Simulation summary

calcite CaCO3 (space group R-3c)
functional: rev-vdW-DF2
polycrystalline shear modulus G: 33.2 GPa
polycrystalline Young's modulus E: 87.5 GPa
isotropic transverse contraction ratio: 0.319
stiffness matrix element C11: 157 GPa
stiffness matrix element C12: 62.7 GPa
stiffness matrix element C13: 58.3 GPa
experiment: shear modulus = 32 GPa (295 K, Voigt-Reuss-Hill average of measured elastic constants), Young's modulus = 84 GPa (calcite, polycrystal, quasi-isotropic average), Poisson's ratio = 0.31 (calcite, isotropic average), C11 = 144 GPa (calcite), C12 = 55.78 GPa (calcite, single crystal, 300 K), C13 = 53.4 GPa (calcite, single crystal, 298 K)

orthorhombic europium(III) fluoride
functional: GGA-PBEsol
E_f: -3.68 eV atom⁻¹
experiment: formation enthalpy = -1638 kJ/mol

skutterudite iridium triarsenide
functional: PBE0
theoretical energy gap: 1.36 eV

orthorhombic BrCuSe3 (space group Pmna, #53)
functional: vdW-DF-cx
mean atomic volume: 24.1 Å3/atom
experiment: volume = 24.80 Å³/atom (diffraction)